Calculated properties

CsLiCoF4 (space group P4/mmm), P = 1.5 GPa by PBE => calculated VBM–CBM gap 0.00 eV
ZrSnS4 (space group P-3m1) by LDA => calculated VBM–CBM gap 0.54 eV
PbZrBr6, sheet, +1.5% in-plane biaxial strain by rSCAN => calculated VBM–CBM gap 3.09 eV
ZrSSe, sheet, -1.6% in-plane biaxial strain by WC+SOC => calculated VBM–CBM gap 0.24 eV
ordered ZnS0.5Se0.5 (space group R3m), +0.75% axial strain in the [1-100] direction by PBE => calculated VBM–CBM gap 1.33 eV
AgIn (space group P-6m2), +1.5% biaxial strain in the (0001) plane by r²SCAN+rVV10 => calculated VBM–CBM gap 0.00 eV
hexagonal zinc telluride (space group P63mc), (0001) in-plane biaxial strain of +3% by PBE0@PBE => calculated VBM–CBM gap 2.56 eV [experiment: ZnTe (P63mc): band gap 2.3 eV (nanostructure, micro-photoluminescence of single nanowires at room temperature)]
Cu2ZnPbS4 (space group Pmn21) by PBEsol => calculated VBM–CBM gap 0.00 eV
FeCoPtNi (space group Pmmm) by PBE => calculated VBM–CBM gap 0.00 eV
ordered Hf0.25Zr0.5Ti0.25O2 (space group I-4), (001) in-plane biaxial strain of +1% by PBEsol => calculated VBM–CBM gap 3.32 eV
BSb (boron antimonide) (space group P3m1) by r²SCAN+rVV10 => calculated VBM–CBM gap 0.00 eV
W2MoGeSi5 (space group Cm), -3% axial strain in the [010] direction by PBE => calculated VBM–CBM gap 0.00 eV